Crystal, Symmetry, System, Method, Remark, Result, experimental value
orthorhombic ordered Ta0.5Nb0.5As, "Imm2, orthorhombic", +1% equibiaxial strain in (001), rSCAN, -, strain energy Es 3.593 meV atom⁻¹; avg. in-plane stress (+ = tension) 3.334 GPa, -
GaAl3N4, Pm, -1% uniaxial strain along [100], PBE+D3(BJ), -, electron band mass 0.28 m_e, -
tetragonal Sn2TiNbO6, "P4/mmm, tetragonal", -, GGA-PBEsol, -, D(E) averaged from about 0.2 eV below to about 0.2 eV above EF 0.268 states/eV per atom; spin polarization near the Fermi level 4.92 %, -
Mo, Im-3m, -, DFT-LDA, -, "elastic stiffness constant C44 105.2 GPa; Voigt-Reuss-Hill Poisson ratio ν_VRH 0.313; polycrystalline P-wave velocity 6.604 km/s; speed of sound (shear waves, polycrystal) 3.448 km/s; θD from the mean sound velocity 464.4 K", "C44 = 110 GPa (single crystal, 293 K, ultrasonic), Poisson's ratio = 0.293 (bcc), longitudinal speed of sound = 6.25 km/s (polycrystal, 295 K), transverse speed of sound = 3.35 km/s (polycrystal, 295 K), Debye temperature = 375 K (calorimetric, fit at T near theta/2)"
monoclinic ordered Sn0.5Ge0.5Te, "Cm, monoclinic", "biaxially strained by +2.25% in the (001) plane, cell otherwise fixed", GGA-PBE, -, strain energy Es 6.325 meV atom⁻¹; avg. in-plane stress (+ = tension) 1.373 GPa, -
cubic BaSrZrTiO6, "F-43m, cubic", -, GGA-PBE, doubtful: it includes the strain energy of another functional's geometry, E_form -3.19 eV atom⁻¹, -
NaNbO3, Pm-3m, -, PBE+D3(BJ)-ATM, -, calculated minimum direct energy gap 2.438 eV, "NaNbO3 (Pbcm): smallest direct gap = 4.45 eV (295 K, spectroscopic ellipsometry)"
hexagonal Li9Ge4, "P63/mmc, hexagonal", -, GGA-PBEsol, -, calculated band gap 0.00 eV, -
trigonal Sr3Zr2HfO9, "P-3m1, trigonal", -, GGA-PBE, -, volumetric mass density 5.892 g/cm^3; avg. NN distance rNN 2.250 Å; lattice parameter a 5.887 Å; length of lattice vector c 7.210 Å; avg. NN distance at the Sr site (12 neighbors) 2.944 Å, -
tetragonal La2NiSiS6, "P4/mmm, tetragonal", -, GGA-PBE, doubtful: it includes the strain energy of another functional's geometry, E_form -1.24 eV atom⁻¹, -
cubic VFeIrGe, "F-43m, cubic", -, SevenNet-l3i5 (machine-learned potential), not the ground state, lowest zone-center optical phonon frequency (negative if imaginary) 82.78 cm^-1, -
tetragonal MnFeCo3Ni3, "P4mm, tetragonal", +2% [110] uniaxial strain, GGA-PBE, -, D(E) averaged from about 0.2 eV below to about 0.2 eV above EF 1.081 states/eV per atom; spin polarization near the Fermi level -9.22 %; maximum site-projected spin moment 2.658 Bohr magnetons, -
rhombohedral Ti4C3N, "R-3m, rhombohedral", -, GGA-PBE, -, V/N 10.1 Å^3/atom, -
PbHfO2S, P4/mmm, at 3 GPa, r2SCAN meta-GGA, -, V/N 17.0 Å^3/atom, -
hexagonal GaBNAs, "P-6m2, hexagonal", under 1 GPa pressure, HSE06@PBE, -, calculated minimum direct energy gap 1.058 eV, -
CoTe2, Pa-3, -, GGA-PBEsol, doubtful, E_form -0.18 eV atom⁻¹, "CoTe2 (Pnnm): formation enthalpy = -19.5 kcal/mol (measured at 603-723 K, corrected to 298 K with estimated heat capacity change, emf cell)"
Hf2ZrTiSi4, Pm, +1.6% biaxial strain in the (010) plane, WC, -, calculated band gap 0.00 eV, -
hcp chromium metal, "P63/mmc, hexagonal", -, TPSS, -, D(E) averaged from about 0.2 eV below to about 0.2 eV above EF 1.452 states/eV per atom; avg. Fermi velocity vF 3.367 10⁵ m/s; total energy with respect to the body-centered cubic phase 441.5 meV atom⁻¹, -
trigonal SnReS3Se, "P3m1, trigonal", "biaxially strained by +1.5% in the (0001) plane, cell otherwise fixed", PBE+D3(BJ), -, calculated band gap 0.00 eV, -
InGa3As2Sb2, P3m1, +0.8% biaxial strain in the (0001) plane, PET-MAD-S 1.6 (machine-learned potential), without LO-TO splitting, maximum zone-center phonon frequency (no LO-TO splitting) 250 cm^-1, -
trigonal InBP2, "P3m1, trigonal", same cell size and shape as GaBP2, GGA-PBE, -, avg. NN distance rNN 2.057 Å; avg. NN distance at the In site (4 neighbors) 2.369 Å, -
orthorhombic RhCo3, "Pmm2, orthorhombic", "+3% [001] uniaxial strain, lateral dimensions fixed", GGA-PBE, -, net spin moment 1.44 μ_B/atom, -
hexagonal Li6CSe, "P-6m2, hexagonal", -, GGA-PBEsol, -, V/N 13.0 Å^3/atom, -
MgCd2ZnO4, P3m1, -, MACE-MPA-0 (machine-learned potential), -, Hill shear modulus 28.46 GPa; aggregate Young's modulus Y (VRH) 77.90 GPa; elastic stiffness constant C11 133.1 GPa; elastic stiffness constant C12 73.77 GPa; elastic stiffness constant C13 76.28 GPa; elastic stiffness constant C33 180.0 GPa, -
rhombohedral ordered Cd0.5Zn0.5S, "R3m, rhombohedral", -, GGA-PBE, doubtful: the differences between the cells may be largely numerical noise or rounding, electron band mass 0.14 m_e, -
cubic LaZn, "Pm-3m, cubic", -, DFT-LDA, -, D(E) averaged from about 0.2 eV below to about 0.2 eV above EF 0.983 states/eV per atom; avg. Fermi velocity vF 4.495 10⁵ m/s, -
orthorhombic ordered Hf0.5Ti0.5O2, "Pmn21, orthorhombic", "+3% [010] uniaxial strain, lateral dimensions fixed", GGA-PBEsol, doubtful, hole effective mass (harmonic mean over directions) 3.810 m_e, -
tetragonal HfV2N3, "I4/mmm, tetragonal", -, GGA-PBEsol, -, D(E) averaged from about 0.2 eV below to about 0.2 eV above EF 0.597 states/eV per atom, -
FeNi2O4, Fd-3m, +1% biaxial strain in the (001) plane, MACE-MPA-0 (machine-learned potential), -, strain energy Es 1.346 meV atom⁻¹; avg. in-plane stress (+ = tension) 2.042 GPa, -
hexagonal dinickel silicide, -, under 6 GPa pressure, GGA-PBEsol, -, D(E) averaged from about 0.2 eV below to about 0.2 eV above EF 0.541 states/eV per atom, -
trigonal Hf2TiS3Se3, "P3m1, trigonal", -, MACE-MPA-0+D3(BJ) (machine-learned potential), -, Hill shear modulus 24.01 GPa; aggregate Young's modulus Y (VRH) 60.10 GPa; elastic stiffness constant C11 128.9 GPa; elastic stiffness constant C12 24.83 GPa; elastic stiffness constant C13 9.62 GPa; elastic stiffness constant C33 53.84 GPa, -
tetragonal HgTlAlTe4, "I-4, tetragonal", -, PET-OMAD-S (machine-learned potential), -, elastic stiffness constant C44 17.45 GPa, -